Calculated properties

crystal	space group	system	observed	method	remark	calculated lowest direct band-gap energy E$_{dir}$ [eV]
Ge1 N2 O1 Si1 (100) surface	P2$_{1}$	19.2 Å film	-	HSE03	-	4.290
lithium chloride (LiCl)	P6$_{3}$mc	(11-20) surface, 11.8 Å film	bulk LiCl (Fm-3m): band gap = 9.5 eV (approximate, exciton absorption not clearly separated, optical absorption)	HSE06+D3(BJ)	-	7.166
B1 aluminum nitride (001) surface	-	10.1 Å film	AlN (F-43m): smallest direct gap = 5.93 eV (film, spectroscopic ellipsometry)	DFT-LDA	-	3.457
anatase TiO2	I41/amd	-	smallest direct gap = 3.5 eV (anatase)	HSE	-	3.825
F4 Mg1 Zn1	Cmmm	-	-	HSE06@PBE	-	7.380
3C-SiC	F-43m	(110) surface, 10.8 Å film, hydrogen-capped	bulk SiC (cubic, F-43m): smallest direct gap = 6.0 eV (300 K)	HSE06@PBE	-	2.853
Cd2 Hg1 Se1 Te2 (11-20) surface	P3m1	9.0 Å film	-	PBEsol+D3	-	1.060
Ga4 Ge1 S8 (110) surface	C2/m	3.5 Å film	-	GGA-PBE	doubtful: the cells may differ in a second way, such as a distortion that only some of them made, so their differences needn't come from the stated change	1.382
boron nitride (BN)	F-43m	-	BN (hexagonal (layered), P63/mmc): smallest direct gap = 6.42 eV (film, 300 K, photocurrent excitation spectroscopy)	MS2	-	9.780
3R-MoSSe	R3m	sheet, 3 layers	-	HSE	-	1.137
SnSSe	C2/m	sheet, 1 layer	-	PBE+D3(BJ)	-	1.079
Mg1 O2 Zn1 (010) surface	Cm	5.0 Å film	Mg1 O2 Zn1 (alloy, P63mc): band gap = 4.5 eV (film)	HSE06@PBE	-	3.817
PbBr2	P-3m1	sheet, 1 layer	bulk PbBr2 (Pnma): band gap = 4.1 eV (8 K, two-photon excitation spectroscopy)	PBE0@PBE	-	4.792
InAlAsSb	R3m	(11-20) surface, 6.5 Å film	-	HSEsol	-	0.936
Cd2HgS2Te	P3m1	(11-20) surface, 4.3 Å film	-	PW91	-	1.839
cesium iodide (CsI)	Fm-3m	(001) surface, 3.8 Å film	bulk CsI (Pm-3m): optical gap = 5.88 eV (9 K, three-photon spectroscopy)	r²SCAN	-	4.630
stishovite (silica)	-	(110) surface, 11.8 Å film	bulk SiO2 (P42/mnm): optical gap = 8.75 eV (single crystal, 290 K, optical absorption threshold)	HSE06@PBE	-	6.019
Sb4 Se3 Te3	Cm	-	-	HSE06+D3(BJ)	-	0.209
ferroelectric orthorhombic hafnia (100) surface	-	10.5 Å film	bulk HfO2 (monoclinic, P21/c): smallest direct gap = 5.61 eV (powder, 300 K, diffuse reflectance)	PBE0@PBE	-	6.669
O5 P1 Ta1	-	(100) film, about 10 Å thick (on the ordered crystal's own axes)	-	rVV10	-	2.695
Ba2 La1 Nb1 O6 (010) surface	C2/m	6.1 Å film	-	GGA-PBEsol	-	2.474
Ag2 Ba1 Hf1 O4 (010) surface	C2/m	8.5 Å film	-	GGA-PBEsol	-	1.870
GeSiO4	P21	-	-	PBE0@PBE	-	6.498
Cd4SSe3	Cm	(010) surface, 8.7 Å film	-	HSE06@PBE	-	2.327